Calculated properties

* rhombohedral HgGa$_4$P$_4$Te (No. 160): r²SCAN lattice constant a 3.944 Å, lattice constant c 50.36 Å, density 5.367 g/cm³, mean distance to the nearest neighbour 2.406 Å, shortest distance from Ga to its first shell of neighbours 2.368 Å, longest distance from Ga to its first shell of neighbours 2.614 Å
* trigonal Si$_5$C (No. 156), at the lattice parameters of Ge$_5$C: GGA-PBEsol (remark: without LO-TO splitting) highest zone-center phonon frequency 658 cm⁻¹
* CaY2P (R-3m): GGA-PBEsol computed band gap 0.0 eV
* orthorhombic NaSnI$_3$ (No. 36): rVV10 mean electron effective mass 0.44 electron masses
* rhombohedral CdMg$_6$S$_7$ (No. 160): GGA-PBEsol volume 23 Å³ per atom
* LiVO3 (Cm): LDA+U computed smallest direct gap 2.998 eV [experiment: LiVO3 (C2/c): band gap 3.1 eV (powder, 295 K, diffuse reflectance)]
* zinc-blende BeS (F-43m), -1.5% biaxial strain in the (001) plane: r²SCAN volume 14 Å³ per atom
* MgZr2Rh (P4mm), +1% uniaxial strain along [110]: r²SCAN volume 20 Å³ per atom
* Ti3Zn2Ge (P4/mmm): r²SCAN density 6.251 g/cm³, mean distance to the nearest neighbour 2.785 Å, lattice constant a 2.794 Å, lattice constant c 11.81 Å, mean distance from the Ge site to its 12 nearest neighbours 2.782 Å
* trigonal Y$_3$AuAg$_2$ (No. 164): LAK volume 25 Å³ per atom
* trigonal AgAuTe$_2$ (No. 156): DFT-LDA computed band gap 0.0 eV
* cubic NiPd$_2$Zn (No. 225): mBEEF volume 13 Å³ per atom
* rhombohedral Be$_3$ZnS$_3$Te (No. 160): GGA-PBEsol volume 17 Å³ per atom
* tetragonal CaZrIr$_2$ (No. 123), under biaxial strain of -4.5% in the (001) plane, other dimensions fixed: GGA-PBEsol (remark: without LO-TO splitting) highest zone-center phonon frequency 286 cm⁻¹
* orthorhombic PbSi$_9$ (No. 44): GGA-PBEsol density of states within about 0.2 eV of the Fermi level 0.070 states/eV per atom, shear modulus (Hill average) 49.20 GPa, Young's modulus (Hill average) 123.1 GPa, Poisson's ratio (Hill average) 0.251, longitudinal speed of sound in a polycrystal 6.459 km/s, transverse speed of sound in a polycrystal 3.723 km/s
* trigonal Ga$_2$AlPAs$_2$ (No. 156), biaxially strained by +0.75% in the (0001) plane: GGA-PBEsol energy relative to the unstrained cell 1.194 meV/atom, mean in-plane stress, positive in tension 1.256 GPa
* tetragonal PtAuSn$_4$ (No. 123): rVV10 density of states within about 0.2 eV of the Fermi level 0.476 states/eV per atom
* tetragonal Hf$_2$ZrIn (No. 123): GGA-PBEsol elastic Debye temperature 251.4 K
* monoclinic ordered In$_{0.5}$Ga$_{0.25}$Al$_{0.25}$As$_{0.25}$Sb$_{0.75}$ (No. 8): HSE formation energy -0.3 eV per atom
* K3RbF8 (Immm): r2SCAN+D3(BJ)-ATM volume 17 Å³ per atom
* trigonal TiTa$_2$V$_3$N$_6$ (No. 156): PET-OMat-S (machine-learned potential) (remark: without LO-TO splitting) highest zone-center phonon frequency 655 cm⁻¹
* tetragonal Ti$_6$Ru$_2$CoNiCu$_2$ (No. 107): HSE12 (remark: doubtful: the cell and its end members may not have kept one structure) energy of mixing from Ti3RuCoCu and Ti3RuNiCu in the P4mm structure -0.463 meV/atom
* rhombohedral CaAg$_2$Ge (No. 166): r2SCAN+SOC computed band gap 0.0 eV
* Na2HgSe2 (I4/mmm), -1.6% biaxial strain in the (001) plane: r²SCAN static dielectric constant 7
* tetragonal CuNi$_2$Co$_3$ (No. 123): r²SCAN net magnetic moment 1.2 μB per atom
* Cu2Bi2O2SSe (P4mm), -1.2% uniaxial strain along [001]: HSE06+D3(BJ) computed band gap 1.4 eV [experiment: unstrained BiCuOS0.5Se0.5 (alloy, P4/nmm): band gap 0.89 eV (infrared diffuse reflectance)]
* HgZn3Se2Te2 (R3m), -1% uniaxial strain along [1-100]: PBEsol+D3 volume 26 Å³ per atom
* orthorhombic ordered Sc$_{0.5}$Al$_{0.5}$N (No. 26): DFT-LDA computed band gap 1.6 eV
* trigonal Ga$_2$AlN$_3$ (No. 156), 20 GPa: GGA-PBEsol lowest optical phonon at the zone centre (negative if imaginary) 115.4 cm⁻¹, mean lattice thermal conductivity at 300 K 183.8 W/(m K), lattice thermal conductivity across the c axis at 300 K 204.1 W/(m K), lattice thermal conductivity along the c axis at 300 K 143.1 W/(m K), mean lattice thermal conductivity at 300 K with a single isotope of each element 208.1 W/(m K)
* trigonal Ta$_4$NbWC$_3$ (No. 156): GGA-PBEsol shear modulus (Hill average) 149.0 GPa, Young's modulus (Hill average) 378.7 GPa, elastic constant C11 499.6 GPa, elastic constant C12 164.3 GPa, elastic constant C13 157.4 GPa, elastic constant C33 518.5 GPa
* Hg3Zn5S8 (P3m1): r²SCAN lowest optical phonon at the zone centre (negative if imaginary) 15.97 cm⁻¹, lattice thermal conductivity across the c axis at 300 K 1.574 W/(m K), mean lattice thermal conductivity at 300 K with a single isotope of each element 1.166 W/(m K)
* rhombohedral lanthanum gallium oxide (No. 167): r²SCAN lowest optical phonon at the zone centre (negative if imaginary) 36.89 cm⁻¹